In experiments on MnAl3 (phase not stated), the band gap is 0 eV (metallic, no gap).
Task: estimate the PBEsol+DMFT at 600 K with a fixed double counting, paramagnetic result for MnAl3 (space group Cmcm) (double counting: fixed, bands: pbesol, kelvin: 600).
Answer: paramagnet's gap by DMFT 0.0 eV, mass enhancement by DMFT 1.91, electronic heat capacity coefficient γ by DMFT, per formula unit 11.7 mJ/(mol K²), paramagnet's largest lasting local moment along one axis by DMFT 0.90 μB and largest instantaneous local moment along one axis by DMFT 2.16 μB

Task: estimate the r2SCAN result for Ti3GaC2 (space group P63/mmc).
Answer: energy of formation -0.9 eV per atom

Q: What does r2SCAN give for beta-MnNi?
A: The bulk modulus is 152 GPa.

Q: What does r2SCAN give for Sc₄Pt₇Si₂ (space group Pbam, orthorhombic)?
A: The energy of formation is -1.3 eV per atom.

When CdSnAs2 (I-42d) is measured, the density is 5.72 g/cm³ (chalcopyrite).
Task: estimate the r2SCAN result for chalcopyrite cadmium tin arsenide (space group I-42d, tetragonal).
Answer: density 5.58 g/cm³, energy above competing phases -63 meV/atom, cohesive energy 2.72 eV/atom and states at Fermi level 0.00 per eV per atom

Task: estimate the r2SCAN result for Sc₆O₅ (space group C2/m, monoclinic).
Answer: energy of formation -2.9 eV per atom

Task: estimate the r2SCAN result for the (111) surface of NbMo₅ (space group Cmmm, orthorhombic).
Answer: work function 3.9 eV

Task: estimate the r2SCAN result for Ba₂Sn₂Bi (space group Cmmm, orthorhombic).
Answer: shear modulus 15 GPa and Young's modulus 40 GPa

Task: estimate the r2SCAN result for the (010) surface of MnSc₂Se₂S₂ (space group Cm, monoclinic).
Answer: surface energy 0.7 J/m²

Task: estimate the r2SCAN result for the (101) surface of Fe₄CoGa (space group P4/mmm, tetragonal).
Answer: work function 4.0 eV

Q: What does r2SCAN give for Zn₃WN₄ (space group Pmn2₁, orthorhombic)?
A: The density is 7.43 g/cm³, the energy above competing phases is -188 meV/atom and the cohesive energy is 4.36 eV/atom.

Q: What does r2SCAN give for Hf₃Ni₇ (space group P-1, triclinic)?
A: The bulk modulus is 189 GPa.

Task: estimate the r²SCAN+rVV10 result for Nd₂Ti₃O₈Cl₂ (space group Pbcn, orthorhombic).
Answer: bulk modulus 99 GPa

Task: estimate the r2SCAN result for MgTiN2 (space group R-3m).
Answer: density 4.26 g/cm³, energy above competing phases -119 meV/atom and cohesive energy 5.56 eV/atom

Q: What does r2SCAN give for the (221) surface of Fe₃Co₅ (space group Cmmm, orthorhombic)?
A: The surface energy is 2.5 J/m².

Q: What does r2SCAN give for the (10-11) surface of CaAl2Si2-type BaMg₂As₂ (space group P-3m1, trigonal)?
A: The ionization potential is 3.8 eV.

Task: estimate the r2SCAN result for KBaBr₃ (space group R-3, rhombohedral).
Answer: density 3.23 g/cm³, energy above competing phases 54 meV/atom and cohesive energy 3.64 eV/atom

Task: estimate the r2SCAN result for TiNiGa (space group P-62m) (remark: the magnetic order is undecided).
Answer: largest atomic moment 0.20 μB, magnetisation 0.10 T, size of the spin polarisation at Fermi level 55 % and lead of parallel spins over the best other order 2 meV per magnetic atom

Experiment gives GeO2 (P42/mnm) a highest zone-centre phonon of 873 cm⁻¹ (rutile-type, 300 K, micro-Raman spectroscopy).
Q: What does a learned potential, harmonic, on a structure that the potential relaxed and DFT didn't give for rutile GeO2 (space group P42/mnm)?
A: The lowest optical phonon at Γ (negative if imaginary) by a learned potential is 169 cm⁻¹, the highest phonon at Γ without the LO shift by a learned potential is 892 cm⁻¹, the lowest phonon among the waves that double the cell (negative if imaginary) by a learned potential is 138 cm⁻¹, the most imaginary phonon (negative, or 0 if there is none) by a learned potential is 0 cm⁻¹, the top of the phonon spectrum by a learned potential is 912 cm⁻¹ and the mean phonon frequency by a learned potential is 472 cm⁻¹.

Q: What does r2SCAN give for Li₆Ti₂O₇ (space group C2/c, monoclinic)?
A: The energy of formation is -2.7 eV per atom.

Experiment gives TaN (P-62m) a bulk modulus of 288 GPa (powder, synchrotron X-ray diffraction in a diamond anvil cell).
Task: estimate the r2SCAN result for ε-tantalum mononitride (space group P-62m, hexagonal).
Answer: bulk modulus 327 GPa

Q: What does r2SCAN give for the (110) surface of Pd₇Ga (space group Fm-3m, cubic)?
A: The surface energy is 1.7 J/m².

Task: estimate the AFQMC on cohesion (with the RPA's size correction) result for NaBeP (space group P63/mmc).
Answer: cohesive energy by AFQMC 3.28 eV per atom and share of the cohesive energy that comes from correlation 35 %

Task: estimate the r2SCAN result for the (121) surface of SrNbO₃ (space group Pnma, orthorhombic).
Answer: surface energy 1.5 J/m²

In experiments on NiMnF6 (R-3), the saturation moment per atom is 0.569 μB (LiSbF6 type, 4.2 K, magnetization vs 1/H).
Task: estimate the r²SCAN+U result for NiMnF₆ (space group R-3, rhombohedral).
Answer: largest atomic moment 2.56 μB, magnetisation 0.64 T and lead of parallel spins over the best other order 5 meV per magnetic atom

Task: estimate the r2SCAN result for anti-K2NiF4-type Ca₄Bi₂O.
Answer: shear modulus 34 GPa and Young's modulus 83 GPa

Task: estimate the PBEsol+DMFT at 600 K with a fixed double counting, paramagnetic result for ZrNi₄P₂ (space group P4₂/mnm, tetragonal).
Answer: paramagnet's gap by DMFT 0.0 eV, mass enhancement by DMFT 1.31, electronic heat capacity coefficient γ by DMFT, per formula unit 19.5 mJ/(mol K²), largest instantaneous local moment along one axis by DMFT 1.00 μB and paramagnet's largest lasting local moment along one axis by DMFT 0.10 μB

Q: What does r2SCAN give for BeSiP2 (space group I-42d)?
A: The bulk modulus is 100 GPa.

Measurements on BaCa(CO3)2 (P21/m) find a density of 3.65 g/cm³ (barytocalcite).
Task: estimate the r2SCAN result for barytocalcite barium calcium carbonate.
Answer: density 3.70 g/cm³, energy above competing phases -3 meV/atom and cohesive energy 6.08 eV/atom

Q: What does r²SCAN+rVV10 give for ZnInAsTe (space group R3m)?
A: The volume is 28 Å³ per atom.

Q: What does r²SCAN+rVV10 give for the (100) surface of Ca₂SnSe₄ (space group Cmmm, orthorhombic)?
A: The surface energy is 0.5 J/m².

Task: estimate the r2SCAN result for the (110) surface of ScAu8 (space group I4/mmm).
Answer: work function 4.8 eV